Computed values

CrF$_2$O$_3$W (space group P2$_1$/m, No. 11) by PBE+U -> V/N 14.2 Å3/atom
TiTaAg2 (space group P4/mmm) by EAM (force field) (remark: doubtful: it relaxed to a cell whose proportions differ from the given one's by over 8%) -> V/N 17.6 Å3/atom
AsGa$_3$Sb$_2$ (space group Imm2, No. 44) by r2SCAN -> V/N 26.7 Å3/atom
defect chalcopyrite zinc gallium sulfide by PBEsol+D3(BJ) -> V/N 19.8 Å3/atom
BiIn$_2$SbTe$_4$ (space group C2/m, No. 12) by PET-OMat-S (machine-learned potential) -> V/N 34.2 Å3/atom
HfTi3O8 (space group P2) by MACE-MPA-0 (machine-learned potential) -> V/N 11.0 Å3/atom
EuO$_2$Sr (space group P4/mmm, No. 123) by PET-OMat-S (machine-learned potential) -> V/N 17.1 Å3/atom
ordered Sn$_{0.25}$Ge$_{0.625}$Si$_{0.125}$ (space group Fmm2, No. 42) by LDA -> V/N 24.9 Å3/atom
NiCu (space group Cmmm) by EAM (force field) -> V/N 11.6 Å3/atom
FeHS$_2$ (space group Cmcm, No. 63), at 12 GPa by PBE (remark: doubtful) -> V/N 12.7 Å3/atom
C$_3$Pb$_2$Ti (space group P3m1, No. 156) by PBE -> V/N 17.2 Å3/atom
WAl3 (space group I4/mmm) by PBEsol -> V/N 14.9 Å3/atom
CdSSeZn (space group P3m1, No. 156) by RPBE+U -> V/N 25.4 Å3/atom
C$_3$Hf$_3$PZr (space group Pmmm, No. 47) by PBE -> V/N 14.0 Å3/atom
Ti$_2$W$_3$ (space group Fmmm, No. 69), (010) plane strained biaxially by -2.25% by EAM (force field) -> V/N 16.1 Å3/atom
Be$_2$Cd$_2$Se$_3$Te (space group Pmm2, No. 25) by PBE -> V/N 24.4 Å3/atom
ordered Si$_{0.5}$Ge$_{0.5}$ (space group C2/m, No. 12) by PBEsol -> V/N 21.4 Å3/atom
21R-SiC (space group R3m), -1% uniaxial strain along [1-100] by MACE-MPA-0 (machine-learned potential) -> V/N 10.5 Å3/atom [lab value: unstrained SiC (P3m1): volume 10.34 Å³/atom (diffraction)]
HfSi$_4$TiZr$_2$ (space group Pm, No. 6), (100) plane strained biaxially by +2.4% by MACE-MPA-0 (machine-learned potential) -> V/N 17.4 Å3/atom
rock-salt titanium(III) nitride, [001] axis strained uniaxially by -3% by PBE -> V/N 9.4 Å3/atom [lab value: unstrained TiN (Fm-3m): volume 9.49 Å³/atom (diffraction)]
plumbous fluoride (space group Fm$\bar{3}$m, No. 225) by PBE -> V/N 18.0 Å3/atom [lab value: volume 18.02 Å³/atom (diffraction)]
As$_7$Ga$_3$Sb$_4$ (space group R3m, No. 160) by MACE-MPA-0 (machine-learned potential) -> V/N 29.9 Å3/atom
K2La2Ti3O10 (space group I4/mmm), +1.6% biaxial strain in the (110) plane by MACE-MPA-0 (machine-learned potential) -> V/N 13.9 Å3/atom
titanium(IV) oxide (space group P3$_2$21, No. 154), [1$\bar{1}$00] axis strained uniaxially by +1.6% by PBEsol -> V/N 19.8 Å3/atom [lab value: unstrained TiO2 (P42/mnm): volume 10.41 Å³/atom (diffraction)]
GeSiN2O (space group Cm), -2.4% biaxial strain in the (001) plane by SCAN -> V/N 12.4 Å3/atom
AlMn$_2$V (space group Pm$\bar{3}$m, No. 221) by MACE-MPA-0 (machine-learned potential) -> V/N 12.3 Å3/atom
Al$_3$AuLa (space group I4mm, No. 107), at 6 GPa by BLYP -> V/N 20.8 Å3/atom
Co$_3$Pd$_3$Sn$_2$ (space group R$\bar{3}$m, No. 166) by PET-OMat-S (machine-learned potential) -> V/N 15.0 Å3/atom
Sc2AlN3 (space group Immm), +1.5% biaxial strain in the (001) plane by r2SCAN+rVV10 -> V/N 10.7 Å3/atom
CNTaW (space group R3m, No. 160), [0001] axis strained uniaxially by +3% by PET-MAD-S 1.6 (machine-learned potential) -> V/N 10.9 Å3/atom
Fe$_2$NiPdPt$_2$ (space group Cm, No. 8) by LDA -> V/N 12.8 Å3/atom
ZnGeO2 (space group P4mm) by r2SCAN+rVV10 -> V/N 14.4 Å3/atom